formula	space group	system	theory	result	measured
L12 TaCo3	Pm-3m	+1% uniaxial strain along [001]	PBEsol	mass per unit volume 12.80 g/cm³; mean nearest-neighbor separation 2.530 Å; shortest center-to-vertex distance in the Ta coordination polyhedron 2.530 Å; longest Ta–X distance (X = first-shell neighbor) 2.547 Å; average transverse strain -0.322 %	unstrained TaCo3 (α, Cu3Au type, Pm-3m): density = 12.25 g/cm³ (X-ray density, metastable phase, X-ray diffraction)
TaHfC₂	No. 123	-	PBEsol	mass per unit volume 13.83 g/cm³; mean nearest-neighbor separation 2.251 Å; cell parameter a 3.198 Å; unit-cell parameter c 4.501 Å; mean distance between the hafnium site and the 6 closest atoms 2.258 Å	Ta0.5Hf0.5C (alloy, rock salt, Fm-3m): density = 13.6 g/cm³ (X-ray diffraction)
GaIn2P3	I-4m2	-	PBEsol	mass per unit volume 4.612 g/cm³; mean nearest-neighbor separation 2.460 Å; cell parameter a 4.046 Å; unit-cell parameter c 17.26 Å; mean distance between the indium site and the 4 closest atoms 2.528 Å	-
C15 ZrZn₂	No. 227	-1% uniaxial strain parallel to [001]	PBEsol	mass per unit volume 7.680 g/cm³; mean nearest-neighbor separation 2.708 Å; shortest center-to-vertex distance in the Zn coordination polyhedron 2.564 Å; longest Zn–X distance (X = first-shell neighbor) 2.581 Å; average transverse strain 0.292 %	unstrained ZrZn2 (cubic, Fd-3m): density = 7.16 g/cm³
Ba2ZnN2	I4/mmm	-	PBEsol	mass per unit volume 5.610 g/cm³; mean nearest-neighbor separation 2.130 Å; cell parameter a 4.124 Å; unit-cell parameter c 12.81 Å; mean distance between the barium site and the 5 closest atoms 2.855 Å	a = 4.152, c = 13.055 Å (diffraction)
cubic ZrN	-	(001)-plane biaxial strain: +1.2%	PBEsol	mass per unit volume 7.270 g/cm³; mean nearest-neighbor separation 2.265 Å; shortest center-to-vertex distance in the N coordination polyhedron 2.265 Å; longest N–X distance (X = first-shell neighbor) 2.303 Å; ε_⊥ (normal to the (001) plane) -0.477 %	unstrained ZrN (cubic, Fm-3m): density = 7.32 g/cm³ (293 K)
A15 Nb₃Pb	-	-	r2SCAN	mass per unit volume 10.54 g/cm³; mean nearest-neighbor separation 2.754 Å; cell parameter a 5.350 Å; average distance from Pb to its 12 nearest neighbors 2.991 Å	a = 5.27 Å (Cr3Si type)
hcp Mg	-	-	PBEsol	mass per unit volume 1.793 g/cm³; mean nearest-neighbor separation 3.169 Å; cell parameter a 3.170 Å; unit-cell parameter c 5.174 Å; mean distance between the magnesium site and the 12 closest atoms 3.169 Å	density = 1.74 g/cm³ (HCP, 298 K), a = 3.21, c = 5.21 Å (cph)
NaIn	No. 227	(001)-plane biaxial strain: +2.4%	PBEsol	mass per unit volume 4.601 g/cm³; mean nearest-neighbor separation 3.187 Å; shortest center-to-vertex distance in the In coordination polyhedron 3.187 Å; longest In–X distance (X = first-shell neighbor) 3.187 Å; ε_⊥ (normal to the (001) plane) -2.930 %	unstrained NaIn (B32, Fd-3m): density = 4.7 g/cm³
TiW₂	No. 139	-	PBEsol	mass per unit volume 14.74 g/cm³; mean nearest-neighbor separation 2.698 Å; cell parameter a 3.140 Å; unit-cell parameter c 9.497 Å; mean distance between the titanium site and the 8 closest atoms 2.756 Å	-
LaPS₄	No. 82	-	PBEsol	mass per unit volume 4.020 g/cm³; mean nearest-neighbor separation 2.214 Å; cell parameter a 7.092 Å; unit-cell parameter c 4.896 Å; mean distance between the lanthanum site and the 4 closest atoms 3.089 Å	-
WMoC	No. 156	-	PBEsol	mass per unit volume 13.13 g/cm³; mean nearest-neighbor separation 2.106 Å; cell parameter a 3.033 Å; unit-cell parameter c 4.630 Å; mean distance between the tungsten site and the 3 closest atoms 2.106 Å	-